Calculated properties

rhombohedral bismuth(III) iodide (R-3, no. 148), two-dimensional structure, 4 monolayers by PBEsol+D3(BJ) => ionization energy 6.11 eV; vs measured: BiI3 (R-3): ionisation energy 6.3 eV (film, ultraviolet photoelectron spectroscopy)
YSc2InN4 (I-4m2), (100) surface, 11.5 Å film by RPBE => ionization energy 3.29 eV
Al3PAsSb (Cm, no. 8), (010)-oriented surface, 8.2 Å thick by DFT (r2SCAN) => ionization energy 5.58 eV
ordered PbS0.5Se0.5 (P4/nmm, no. 129), (100)-oriented surface, 6.4 Å thick by TPSS => ionization energy 4.53 eV